Simulation summary

tetragonal FeCoAl2 (space group P4/mmm, #123) / DFT (PBEsol) / E_f: -0.48 eV atom⁻¹
La3BiO6 (space group R-3) / G0W0@r²SCAN / G0W0 Fermi surface complexity factor for holes: 2.8 / G₀W₀ quasiparticle hole mass in the direction of smallest mass: 1.75 m₀ / G₀W₀ quasiparticle hole mass in the direction of largest mass: 3.46 m₀ / assured hole complexity factor (G0W0): 2.8 / assured hole density-of-states effective mass (G0W0): 4.45 m₀
Mg4GeSi (space group R-3m) / r2SCAN meta-GGA / theoretical bandgap: 0.43 eV
triclinic ScMoO4 (space group P-1, #2) / r2SCAN meta-GGA / shear modulus G: 78 GPa / elastic modulus: 205 GPa
hexagonal Cr2GaC (space group P6_3/mmc, #194) / r2SCAN meta-GGA / bulk modulus: 145 GPa; vs experiment: bulk modulus = 188 GPa (powder, synchrotron XRD in a diamond anvil cell to 50 GPa)
orthorhombic Ta2NbO7F (space group Cmmm, #65) / r2SCAN meta-GGA / density: 7.33 g/cm3 / decomposition energy (negative if stable): 11 meV atom⁻¹ / cohesive energy (E_coh): 7.01 eV atom⁻¹
tetragonal MgZnTe2 (space group P-4m2, #115) / r²SCAN+rVV10 with independent particles and HSE06's gap, at 589 nm / birefringence Δn at 589 nm for a photon energy below the direct gap: 0.015 / real part of the refractive index at 589 nm (provided the direct gap exceeds the photon energy): 2.69
orthorhombic ZnTiN2 (space group Pna2_1, #33) / r2SCAN meta-GGA / LTC in the direction of easiest heat flow at room temperature from the phonon Boltzmann equation at the r2SCAN level: 24.95 W m-1 K-1
Gd3CuO6 (space group P-1) / HSE06, on the structure from r²SCAN+U, of the electrons alone, at long wavelengths / refractive index (RI): 2.177 / double refraction: 0.380
CaHf4N6 (space group Cmcm), temperature: 300, grain: 20 / DFT (PBEsol) / largest principal value of the PBEsol BTE lattice thermal conductivity tensor at room temperature: 22.81 W m-1 K-1 / PBEsol-BTE mean phonon thermal conductivity at room temperature neglecting phonon-isotope scattering: 13.39 W m-1 K-1 / PBEsol-BTE ratio of four-phonon to total scattering for heat-transporting modes at room temperature: 5.1 % / phonon mean free path at 50% cumulative lattice thermal conductivity at room temperature (BTE, PBEsol): 32.7 nm / phonon thermal conductivity in the a direction at room temperature from the BTE with PBEsol force constants: 22.81 W m-1 K-1 / lattice thermal conductivity along the b axis at room temperature from the Boltzmann transport equation with PBEsol: 10.17 W m-1 K-1
trigonal SrMg2P2 (space group P-3m1, #164) / r2SCAN meta-GGA / average volume per atom: 23.2 Å^3/atom
chalcopyrite CuBSe2, temperature: 300 / Boltzmann equation in the hybrid HSE06 / mean phonon thermal conductivity at room temperature from Boltzmann transport with the HSE06 hybrid functional: 6.46 W m-1 K-1 / LTC in the most thermally resistive direction at room temperature from the phonon Boltzmann equation at the HSE06 level: 6.19 W m-1 K-1 / max/min LTC anisotropy at room temperature (DFT-HSE06 + BTE): 1.13 / avg. phonon linewidth/frequency (300 K, BTE, HSE06): 1.50 % / κC/(κP + κC) at room temperature (phonon BTE, HSE06): 3.00 %
orthorhombic HoAlO3 (space group Pnma, #62) / r2SCAN meta-GGA / LTC in the direction of easiest heat flow at room temperature from the phonon Boltzmann equation at the r2SCAN level: 12.60 W m-1 K-1
tetragonal NiTiTeO6 (space group P4_2nm, #102) / r²SCAN+U / density: 5.67 g/cm3 / decomposition energy (negative if stable): -28 meV atom⁻¹
monoclinic Ti3SnO8 (space group P2/m, #10) / r2SCAN meta-GGA / maximum zone-center phonon frequency without the nonanalytic correction: 799 1/cm
MoCr2 (space group Fd-3m) / r²SCAN+rVV10 / E_f: 0.29 eV atom⁻¹
Hg7In (space group Fm-3m) / r²SCAN, for the best-conducting or the mean polarisation (remark: above a zero of ε1 at 1.46 eV that is too damped to count) / first plasmon energy Ep (best-conducting or mean polarisation): 9.19 eV
monoclinic Rh4Ge3As (space group Pm, #6) / a learned potential, harmonic, on a structure that the potential relaxed and DFT didn't / wavenumber of the lowest-lying q = 0 optical phonon computed with an ML potential (negative for an unstable mode): 99 1/cm / ω_max(Γ) (MLIP, no LO-TO splitting): 276 1/cm / lowest phonon frequency at cell-doubling wavevectors from a machine-learning potential (negative if imaginary): 52 1/cm / most negative phonon frequency (MLIP, 0 if no imaginary modes): 0 1/cm / upper limit of the phonon spectrum predicted by an ML potential: 285 1/cm / first moment of the normalised phonon DOS from a machine-learned potential: 180 1/cm
orthorhombic Cd2ZnTe2S (space group Cmc2_1, #36) / r²SCAN+rVV10 / average volume per atom: 28.7 Å^3/atom
MnPt5P (space group P4/mmm) / r2SCAN meta-GGA / magnetic moment: 0.67 μB/atom; vs experiment: saturation moment per atom = 0.6414 μB (layered tetragonal, single crystal, in a saturating field, 2 K, magnetisation)
hexagonal Nb5N6 (space group P6_3/mcm, #193), (20-23) face / r2SCAN meta-GGA / specific surface energy: 2.20 J/m²
orthorhombic Ba3CeS7 (space group Imm2, #44) / r²SCAN+rVV10 / LTC in the direction of easiest heat flow at room temperature from the phonon Boltzmann equation at the r2SCAN level: 2.67 W m-1 K-1
monoclinic Lu2O3 / r2SCAN meta-GGA / electron effective mass for density of states calculations: 1.02 m₀ / DOS effective mass md* for holes: 4.78 m₀ / closest approach in energy of the next band to the lowest conduction band in the vicinity of the CBM: 0.59 eV / effective electron mass mn* in the direction of lowest mass: 0.83 m₀ / effective electron mass mn* in the direction of largest mass: 1.57 m₀ / energy of the lowest opposite-spin conduction state above the conduction band minimum: 0.00 eV
CdSiAsP (space group I212121) / r2SCAN meta-GGA / E_f: -0.24 eV atom⁻¹
Cu2MgSiS4 (space group I-42m) / HSE06+D3 / average volume per atom: 18.1 Å^3/atom; vs experiment: Cu2MgSiS4 (Pmn21): volume = 18.83 Å³/atom (293 K, diffraction)
α-ZnCl2 / HSE06+D3 / E_f: -1.35 eV atom⁻¹; vs experiment: formation enthalpy = -415.3 kJ/mol (α, 298 K)
LiSc3Ru2 (space group P4/mmm) / r2SCAN meta-GGA / average volume per atom: 18.8 Å^3/atom
monoclinic Mn2CrSbO6 (space group P2_1/c, #14) / r²SCAN+U / maximum local magnetic moment: 4.21 Bohr magnetons / magnetisation μ0M: 0.00 T / energy gain of the FM state over the most stable alternative spin configuration: -20 meV per magnetic atom; vs experiment: ordered moment = 4.8 μB (for Mn, 2 K, neutron powder diffraction)
rhombohedral Cu3TaTeS3 (space group R3m, #160) / r²SCAN+rVV10 with independent particles and HSE06's gap, at 589 nm / birefringence Δn at 589 nm for a photon energy below the direct gap: 0.130 / real part of the refractive index at 589 nm (provided the direct gap exceeds the photon energy): 2.88
chalcopyrite ZnGeAs2 / DD-RSH-CAM with spin-orbit coupling / theoretical bandgap: 1.09 eV; vs experiment: band gap = 1.15 eV (chalcopyrite, 300 K)
tetragonal CuAl3P2Te2 (space group P-4m2, #115) / PBEsol, with HSE06's band energies / magnitude of the Seebeck coefficient at a hole concentration of 10¹⁸ cm⁻³ in that model: 370 μV/K / density of states effective mass m*d of holes from HSE06 bands: 0.54 m₀
ilmenite NaSbO3 (space group R-3) / r²SCANh / high-frequency dielectric constant ε∞: 2.99 / wavenumber of the lowest optical phonon at the Γ point: 159 1/cm / max. Gamma-point phonon frequency (incl. LO/TO splitting): 712 1/cm